PET-OMat-S (machine-learned potential) predicts that thiospinel iron thiochromite (at 8 GPa) has an average volume per atom of 16 Å^3/atom. Measurements on FeCr2S4 (Fd-3m) at ambient pressure find a volume of 17.83 Å³/atom (diffraction).
MACE-MPA-0 (machine-learned potential) gives trigonal copper gallium scandium oxide (Cu₂GaScO₄) (P-3m1) an average volume per atom of 12 Å^3/atom.
PET-OMat-S (machine-learned potential) predicts that tetragonal Pd-Hg-Pb compound PdHgPb₄ (I422) (+1% [001] uniaxial strain) has an average volume per atom of 28 Å^3/atom.
DFT (PBE) gives Mg4As2O9 (P-3c1) (-1.2% biaxial strain in the (0001) plane) an average volume per atom of 10 Å^3/atom.
DFT (PBE) predicts that monoclinic Ge₂STe (Cm) has an average volume per atom of 25 Å^3/atom.
optB88-vdW gives orthorhombic hafnium zirconium oxide (Hf₃ZrO₈) (Amm2) (+0.8% [100] uniaxial strain) an average volume per atom of 11 Å^3/atom.
WC predicts that orthorhombic titanium monosilicide (TiSi) (Cmmm) has an average volume per atom of 14 Å^3/atom.
PET-OMAD-S (machine-learned potential) gives orthorhombic GeSi₂ (Imma) (at 3 GPa) an average volume per atom of 20 Å^3/atom.
r2SCAN meta-GGA predicts that cubic silver copper antimonide (AgCu₂Sb) (F-43m) (at 6 GPa) has an average volume per atom of 16 Å^3/atom.
DFT (PBE) gives ZrGeO4 (I41/a) an average volume per atom of 11 Å^3/atom. In experiments on it, the volume is 10.41 Å³/atom (diffraction).
DFT (PBE) predicts that PtCu2 (C2/m) (+1% biaxial strain in the (001) plane) has an average volume per atom of 13 Å^3/atom.
MACE-MPA-0 (machine-learned potential) predicts that tetragonal potassium scandium ruthenium oxide (KScRu₂O₆) (P4/mmm) has an average volume per atom of 12 Å^3/atom.